Formula	Symmetry	Case	measured	Functional	Result
orthorhombic La₂Co₃	Cmce	+2.4% strain applied along the [001] axis	-	DFT-LDA	net magnetization 0.40 Bohr magnetons per atom
ReWS2Se2	P-6m2	-	-	PBE+D3(BJ)	density of states at the Fermi energy 0.407 states/eV per atom
rhombohedral Li₂FeNi₃O₈	R3̄m	+0.75% biaxial strain parallel to (0001)	-	DFT-LDA	lattice constant a 5.647 Å; unit-cell parameter c 13.56 Å; mass per unit volume 4.973 g/cm³; mean nearest-neighbour distance 1.875 Å; shortest O–X distance (X in the first shell) 1.863 Å; first-shell O bond distance (max.) 1.918 Å
CaF2-type cobalt disilicide	-	+1.2% biaxial strain parallel to (001)	unstrained CoSi2 (Fm-3m): volume 12.87 Å³/atom (diffraction)	CHGNet 0.3.0 (machine-learned potential)	atomic volume 12.9 A^3/atom